{"formula": "zinc-blende SnC", "sg": "F-43m", "case": "-0.8% uniaxial strain along [110]", "xc": "r²SCAN", "calculated smallest direct gap [eV]": 1.018}
{"formula": "gallium vanadium oxide GaVO4", "sg": "Cmmm", "case": "at 15 GPa", "xc": "r²SCAN", "calculated smallest direct gap [eV]": 0.676}
{"formula": "Mo2S2SeTe", "sg": "P3m1", "xc": "DFT-LDA", "calculated smallest direct gap [eV]": 0.580}
{"formula": "strontium calcium tin oxide SrCaSn2O6", "sg": "P4/mmm", "xc": "mBJ", "calculated smallest direct gap [eV]": 4.284}
{"formula": "CdSnS2", "sg": "R3m", "case": "-1.5% uniaxial strain along [1-100]", "xc": "PBE0@PBE", "calculated smallest direct gap [eV]": 1.098}
{"formula": "PbZrO3", "sg": "P4mm", "case": "+2% biaxial strain in the (001) plane", "xc": "GGA-PBEsol", "calculated smallest direct gap [eV]": 2.437}
{"formula": "magnesium zinc sulfide MgZn4S5", "sg": "R3m", "xc": "PBE+D3(BJ)", "calculated smallest direct gap [eV]": 2.152}
{"formula": "zirconium tin sulfide ZrSn3S8", "case": "2D sheet", "xc": "GGA-PBEsol", "calculated smallest direct gap [eV]": 1.211}
{"formula": "In4Se3S", "sg": "P3m1", "case": "+1.2% biaxial strain in the (0001) plane", "xc": "PBE0@PBE", "calculated smallest direct gap [eV]": 1.324}
{"formula": "B1 AlN", "xc": "GGA-PBE", "calculated smallest direct gap [eV]": 5.664, "expt.": "AlN (F-43m): smallest direct gap 5.93 eV (film, spectroscopic ellipsometry)"}
{"formula": "scandium gallium nitride ScGaN2", "sg": "P3m1", "case": "-2% biaxial strain in the (11-20) plane", "xc": "GGA-PBE", "calculated smallest direct gap [eV]": 2.074}
{"formula": "RbLiFBr", "sg": "R3m", "xc": "RPBE", "calculated smallest direct gap [eV]": 4.709}
{"formula": "zincblende ZnSe", "sg": "F-43m", "xc": "PBE0", "calculated smallest direct gap [eV]": 2.977, "expt.": "band gap 2.82 eV"}
{"formula": "BaSeO4", "sg": "F-43m", "xc": "GGA-PBE", "calculated smallest direct gap [eV]": 3.323}
{"formula": "indium aluminum antimonide InAlSb2", "sg": "P-4m2", "case": "-0.5% uniaxial strain along [100]", "xc": "mBJ", "calculated smallest direct gap [eV]": 1.179}
{"formula": "B1 CaSe", "xc": "GGA-PBEsol", "calculated smallest direct gap [eV]": 2.910, "expt.": "smallest direct gap 4.9 eV"}
{"formula": "zincblende SiC", "case": "at 7.5 GPa", "xc": "PBE0@PBE", "calculated smallest direct gap [eV]": 6.442, "expt.": "SiC (cubic, F-43m) at ambient pressure: smallest direct gap 6.0 eV (300 K)"}
{"formula": "magnesium cadmium telluride MgCdTe2", "sg": "P3m1", "xc": "HSE06@PBE", "calculated smallest direct gap [eV]": 2.111}
{"formula": "spinel MgRh2O4", "xc": "HSE06@PBE", "remark": "doubtful: the step to a band edge, which was taken from another method's bands, may not hold here", "calculated smallest direct gap [eV]": 2.986}
{"formula": "KF", "sg": "Fm-3m", "xc": "GW (G0W0 from PBE)", "calculated smallest direct gap [eV]": 10.27, "expt.": "band gap 10.8 eV (rock salt, mostly low-temperature values)"}
{"formula": "Cu2AlGaO4", "sg": "P-3m1", "xc": "HSE", "calculated smallest direct gap [eV]": 3.979}
{"formula": "cadmium zinc selenide CdZn3Se4", "sg": "P-43m", "xc": "HSE06@PBE", "calculated smallest direct gap [eV]": 2.030, "expt.": "CdZn3Se4 (alloy, F-43m): band gap 2.46 eV (film, 15 K, photoluminescence)"}
{"formula": "InGaP2", "sg": "Pmn21", "case": "-0.75% biaxial strain in the (001) plane", "xc": "GGA-PBE", "calculated smallest direct gap [eV]": 0.835, "expt.": "unstrained Ga0.5In0.5P (alloy, F-43m): band gap 1.9 eV (298 K, direct, random alloy (disordered Ga/In))"}
{"formula": "potassium palladium carbide K2PdC2", "sg": "P-3m1", "case": "on the lattice of Rb2PdC2", "xc": "HSE06@PBE", "calculated smallest direct gap [eV]": 2.195, "expt.": "unstrained K2PdC2 (P-3m1): smallest direct gap 2.55 eV (powder, diffuse reflectance)"}
{"formula": "ZrSiO4", "sg": "P-4m2", "xc": "GW (G0W0 from PBEsol)", "calculated smallest direct gap [eV]": 3.739}
{"formula": "magnesium antimonide Mg3Sb2", "sg": "Pn-3m", "xc": "r²SCAN", "calculated smallest direct gap [eV]": 0.810}
{"formula": "Ge3Sn3N8", "sg": "P-6", "xc": "r²SCAN", "calculated smallest direct gap [eV]": 1.163}
{"formula": "Zn2InGaAl2O8", "sg": "Pm", "case": "on the lattice of Cd2InGaAl2O8", "xc": "GGA-PBE", "calculated smallest direct gap [eV]": 1.404}
{"formula": "GeSi3O8", "sg": "C2/m", "xc": "HSE06@PBE", "calculated smallest direct gap [eV]": 5.943}
{"formula": "α-quartz SiO2", "sg": "P3221", "xc": "HSE06@PBE", "calculated smallest direct gap [eV]": 7.970, "expt.": "SiO2 (P42/mnm): optical gap 8.75 eV (single crystal, 290 K, optical absorption threshold)"}
{"formula": "β-GeTe", "xc": "HSE", "remark": "doubtful: the step to a band edge, which was taken from another method's bands, may not hold here", "calculated smallest direct gap [eV]": 0.528}
{"formula": "Ga2PAs", "sg": "P3m1", "case": "+3% shear strain between [11-20] and [1-100]", "xc": "HSE06@PBE", "calculated smallest direct gap [eV]": 1.494, "expt.": "GaP0.5As0.5 (alloy, F-43m): smallest direct gap 2.04 eV (polycrystal, 1e+17 carriers per cm³, 300 K, electroreflectance)"}